Calculated properties

| crystal | symmetry | system | experimental value | method | remark | result |
|---|---|---|---|---|---|---|
| Ir4EuP4 | P4_2/nmc | - | - | PBE+U | - | formation energy -0.5 eV/atom |
| Pb2KCsCl6 | P4/mmm | - | - | PET-OMat-S+D3(BJ) (machine-learned potential) | - | volume 36 Å³/atom |
| NbTaNa2O6 | R3 | - | - | PET-OMat-S (machine-learned potential) | - | volume 13 Å³/atom |
| Sc4Y3N7 | C2/m | C2/m-ordered, unlike-pair fraction 48% | - | PBE | doubtful: the gap is so narrow that the bands may be crossed or inverted | calculated band gap 0.1 eV |
| 3R-MoS2 | R3m | - | volume 17.68 Å³/atom (diffraction) | GFN1-xTB (tight binding) | doubtful: it relaxed to a cell whose proportions differ from the given one's by over 8% | volume 18 Å³/atom |
| CdF2 | - | sheet, +3% biaxial strain in its plane | - | HSE06 | - | calculated band gap 5.7 eV |
| Fe2CoPd3Ni2 | Pmmm | +1.5% biaxial strain in the (100) plane | - | EAM (force field) | - | energy relative to the unstrained cell 1.809 meV/atom; mean in-plane stress, positive in tension 1.383 GPa |
| SnSi9 | I-4 | - | - | GFN1-xTB (tight binding) | doubtful | mean electron effective mass 0.40 m_e |
| wurtzite AlAs | P63mc | - | AlAs (zincblende, F-43m): bulk modulus 74 GPa | PBE | - | bulk modulus 67 GPa |
| VBiO4 | P-4m2 | constrained to the BiSbO4 lattice | - | PBE | - | density of states within about 0.2 eV of the Fermi level 0.526 states/eV per atom; spin polarisation near the Fermi level 50.44 %; largest spin moment on one atom 0.639 μB |
| 1T-PtTe2 | - | - | formation enthalpy -81 kJ/mol (powder, 298.15 K, calorimetry) | LDA | doubtful: it includes the strain energy of another functional's geometry | formation energy -0.4 eV/atom |
| Mo3NbN4 | P-6m2 | - | - | r²SCAN | - | volume 10 Å³/atom |